Task: estimate the HSE06 result for AgAuZr6(100) surface (No. 139) (d_slab = 4.5 Å).
Answer: theoretical band gap 0.00 eV

Q: What does HSE06 give for the (100) surface of Pt7Ag5 (P2/m) (11.9 Å film)?
A: The theoretical band gap is 0.00 eV.

Q: What does r²SCAN+rVV10 give for the (110) surface of ZrTiO4 (I41md) (7.1 Å film)?
A: The theoretical band gap is 3.03 eV.
Experiment gives bulk ZrTiO4 (alloy, Pbcn) a band gap of 3.65 eV (diffuse reflectance at room temperature).

Q: What does HSE06 give for ordered YSc2Al1.5In0.5N5 (No. 12)?
A: The theoretical band gap is 2.10 eV.

Task: estimate the HISS+SOC result for CaH4Pt(100) surface (No. 71) (d_slab = 5.8 Å).
Answer: theoretical band gap 2.53 eV

Task: estimate the PBEsol result for GaMnNiRh(110) surface (No. 216) (d_slab = 4.2 Å).
Answer: theoretical band gap 0.00 eV

Task: estimate the r²SCAN result for BeCd3Te2Se2 (Cmm2).
Answer: theoretical band gap 1.35 eV

Task: estimate the PBEsol result for Zn2Se3O (Pn-3m).
Answer: theoretical band gap 0.00 eV

Task: estimate the HSEsol result for a sheet of SbTe2Ti2 (No. 166) (2 ML).
Answer: theoretical band gap 0.00 eV

Q: What does HSE06 give for alpha-PbCl2-type F2Mn(001) surface (d_slab = 10.3 Å) (remark: not the ground state; doubtful: the cells may differ in a second way, such as a distortion that only some of them made, so their differences needn't come from the stated change)?
A: The theoretical band gap is 4.31 eV.
In the lab, bulk F2Mn (phase not stated) shows a band gap of 9.9 eV (polymorph uncertain).

Task: estimate the PBEsol result for Cu2S3Sn(010) surface (No. 44) (d_slab = 11.4 Å).
Answer: theoretical band gap 0.00 eV

Task: estimate the GW (G₀W₀@r²SCAN) result for Bi3S2SbSe2Te2 (No. 6).
Answer: theoretical band gap 0.72 eV

Task: estimate the r²SCAN50 result for InSe2 (No. 12).
Answer: theoretical band gap 2.80 eV

Task: estimate the HSEsol result for Ca2IrLa(100) surface (No. 62) (d_slab = 11.3 Å).
Answer: theoretical band gap 0.00 eV

Task: estimate the HSE06+D3(BJ) result for ZrNbSn2Se8 (Pm).
Answer: theoretical band gap 0.00 eV

Q: What does HISS give for the (100) surface of MgAg2GeS4 (I-4) (14.1 Å film)?
A: The theoretical band gap is 2.71 eV.

Q: What does rev-vdW-DF2 give for the (100) surface of Mg2Sn2GeO8 (C2/m) (15.0 Å film)?
A: The theoretical band gap is 2.52 eV.

Q: What does HSE06 give for a (010) film of Hf4O (about 14 Å thick, with Zr for the outermost Hf)?
A: The theoretical band gap is 0.00 eV.

Task: estimate the HSEsol result for the (010) surface of CaAl2O4 (P21/m) (5.7 Å film).
Answer: theoretical band gap 5.23 eV

Task: estimate the HSE06+D3(BJ) result for MoS4Ta (No. 7).
Answer: theoretical band gap 0.00 eV

Q: What does r²SCAN give for Cl4Cs2I2Pd (No. 139)?
A: The theoretical band gap is 1.01 eV.

Q: What does HSE12s give for Al6Cu3Mn(11-20) surface (No. 156) (d_slab = 8.2 Å)?
A: The theoretical band gap is 0.00 eV.

Q: What does r²SCAN give for the (001) surface of Mg4In5Ga (P-1) (13.5 Å film)?
A: The theoretical band gap is 0.00 eV.

Q: What does PBEsol give for CaIn2LaRh4(11-20) surface (No. 187) (d_slab = 11.3 Å)?
A: The theoretical band gap is 0.00 eV.

Task: estimate the HSE06 result for the (110) surface of Nb3In (P4/mmm) (7.2 Å film).
Answer: theoretical band gap 0.00 eV
Experiment gives bulk Nb3In (Pm-3n) a band gap of 0 eV (a metal, no gap).

Task: estimate the OFR2 result for Mo2Sb3 (No. 12).
Answer: theoretical band gap 0.00 eV

Q: What does HSE06+D3(BJ) give for Al4TeSeS2 (Cm)?
A: The theoretical band gap is 1.88 eV.

Q: What does HSEsol+SOC give for the (101) surface of Rb2TeCl2Br4 (I4/m) (18.3 Å film)?
A: The theoretical band gap is 2.71 eV.

Task: estimate the PBEsol result for IrNi4Zn5 (No. 123).
Answer: theoretical band gap 0.00 eV

Task: estimate the HSE06 result for InAl2BAs4 (R3m).
Answer: theoretical band gap 0.16 eV

Task: estimate the N12 result for AlCu3Ni4 (No. 139).
Answer: theoretical band gap 0.00 eV

Task: estimate the r²SCAN+SOC result for Al2AuTi3(010) surface (No. 65) (d_slab = 5.9 Å).
Answer: theoretical band gap 0.00 eV